Simulation summary

According to B3PW91, HfZrS4 [P-3m1] (+1.5% biaxial strain in the (0001) plane) has a calculated electronic band gap of 2.13 eV.
At the DFT-r2SCAN level, ordered Mg0.375Zn0.625S [P3m1] (remark: without LO-TO splitting) shows a highest Γ-point phonon frequency of 426 cm^-1.
At the vdW-DF-cx level, Mg6AuGa [I4/mmm] shows an average DOS within approximately ±0.2 eV of the Fermi level of 0.329 states/eV per atom.
At the BLYP level, LuAlSi2O7 [C2] shows a formation energy from the elements of -3.16 eV/atom.
At the DFT-r2SCAN level, MgAg2Te2 [P-3m1] shows a Debye temperature derived from elastic moduli of 205.1 K.
At the DFT-PBEsol level, Sc2InGaN4 [C2/m] shows an average volume per atom of 11.1 Å^3/atom.
At the DFT-HSE06 level, Fr6Te2SeS [P3] (remark: without LO-TO splitting) shows a highest Γ-point phonon frequency of 379 cm^-1.
At the DFT-HSE06 level, ScPt2Ga4 [R-3m] shows a calculated electronic band gap of 0.00 eV.
At the r2SCAN+SOC level, AuAg2Zn [P4/mmm] shows an average volume per atom of 16.4 Å^3/atom.
According to DFT-PBEsol, Fr2K2OI2 [I4/mmm] (remark: without LO-TO splitting) has a highest Γ-point phonon frequency of 254 cm^-1.
According to r2SCAN+SOC, Zr3CuAu2Ga3Sn3 [P-1] (under biaxial strain of -3% in the (010) plane, other dimensions fixed) has an average DOS within approximately ±0.4 eV of the Fermi level of 0.360 states/eV per atom.
At the DFT-r2SCAN level, BaNa2HfSe3S [Cm] shows a static relative permittivity of 11.7.
According to EAM (force field), CuAl [P6/mmm] (same cell size and shape as NiAl) has a lowest ω_opt(Γ) (< 0 if imaginary) of -158.7 cm^-1.
According to r2SCAN+SOC, SrAgGe3 [Fmm2] has an average volume per atom of 21.9 Å^3/atom.
Experimentally, Al0.75Ga0.25N (alloy, wurtzite, P63mc) has a band gap of 5.25 eV (film, 300 K, deep-UV photoluminescence). At the RS-DDH level, GaAl3N4 [P-43m] (+1.5% biaxial strain in the (001) plane) shows a calculated lowest direct band-gap energy E_dir of 4.827 eV.
At the DFT-PBEsol level, Lu4Pd3PtP4 [Fmm2] shows an average DOS within approximately ±0.4 eV of the Fermi level of 0.376 states/eV per atom, a polycrystalline shear modulus in the Voigt-Reuss-Hill approximation of 48.45 GPa, an isotropic Young's modulus in the Voigt–Reuss–Hill (VRH) scheme of 129.6 GPa, a max. Γ phonon freq. (computed cell) of 377.1 cm^-1, an enthalpy of mixing ΔH_mix from the P-6m2 end members LuPtP and LuPdP of 0.214 meV per atom and a ν (Hill average) of 0.338.
At the HSE12s+SOC level, PdPbF6 [R-3] ((0001)-plane biaxial strain: -1%) (remark: doubtful: it relaxed to a cell whose proportions differ from the given one's by over 8%; without LO-TO splitting) shows a highest Γ-point phonon frequency of 595 cm^-1.
At the Stillinger-Weber (force field) level, Cd4Hg3S6Se [R3m] (pressurized to 1 GPa) (remark: without LO-TO splitting) shows a highest Γ-point phonon frequency of 381 cm^-1.
According to SevenNet-0+D3(BJ) (machine-learned potential), Na3GaP2O8 [C2/m] (remark: without LO-TO splitting) has a highest Γ-point phonon frequency of 1140 cm^-1.
At the WC level, NbO (niobium monoxide) [Pm-3m] (+0.5% uniaxial deformation along [111]) shows an average DOS within approximately ±0.2 eV of the Fermi level of 0.377 states/eV per atom, an elastic strain energy of 0.271 meV per atom and a uniaxial stress (tension positive) of 1.506 GPa.
At the SevenNet-0 (machine-learned potential) level, CaO (calcium oxide) [P42/mnm] shows a lowest ω_opt(Γ) (< 0 if imaginary) of 72.10 cm^-1.
According to DFT-HSE06, MgGeAs2 (magnesium germanium arsenide) [Pna21] has a D_calc of 4.131 g/cc, a mean nearest-neighbour distance of 2.470 Å, a lattice parameter a of 7.028 Å, a cell length b of 8.384 Å, a cell parameter along the c axis of 6.735 Å and an average bond length from Mg to its 4 closest atoms of 2.623 Å.
At the r2SCAN+SOC level, Pb3Ge2Sn [P3m1] (remark: doubtful: it relaxed to a cell whose proportions differ from the given one's by over 8%) shows a formation energy from the elements of 0.20 eV/atom.
According to PBE0-1/3, SrSnSO6 [P312] has a calculated lowest direct band-gap energy E_dir of 6.655 eV, a polycrystalline shear modulus in the Voigt-Reuss-Hill approximation of 58.05 GPa, an isotropic Young's modulus in the Voigt–Reuss–Hill (VRH) scheme of 150.4 GPa, an elastic constant C11 of 287.1 GPa, an elastic constant C12 of 140.7 GPa and an elastic constant C13 of 55.01 GPa.
According to DFT-HSE06, ScAl2Si [Cmcm] has an average volume per atom of 17.0 Å^3/atom.
At the revTPSS level, L10 AuCu [P4/mmm] shows an average DOS within approximately ±0.2 eV of the Fermi level of 0.277 states/eV per atom.
In the lab, unstrained Sr3Ti2O7 (Ruddlesden-Popper n=2, I4/mmm) shows a static permittivity of 57.9 (ceramic, 300 K, dielectric measurement). At the DFT-r2SCAN level, Ruddlesden–Popper Sr3Ti2O7 (sheared by +0.75% between the [100] and [001] axes) shows a static relative permittivity of 128.4.
At the PET-OMAD-S (machine-learned potential) level, ScSbO4 [Cmmm] (on the lattice of ScBiO4) shows a lowest ω_opt(Γ) (< 0 if imaginary) of 144.7 cm^-1.
According to DFT-r2SCAN, NbIrSi [F-43m] has a me* of 0.23 m_0.
At the AM05 level, Rb5AuI4 [I4/mmm] (+1.5% biaxial strain in the (001) plane) shows a calculated lowest direct band-gap energy E_dir of 3.153 eV.
At the DFT-r2SCAN level, Ni2CuZn [C2/m] shows a lowest ω_opt(Γ) (< 0 if imaginary) of 129.7 cm^-1.
According to SevenNet-0 (machine-learned potential), Hf3C2F [P-3m1] has an average volume per atom of 12.3 Å^3/atom.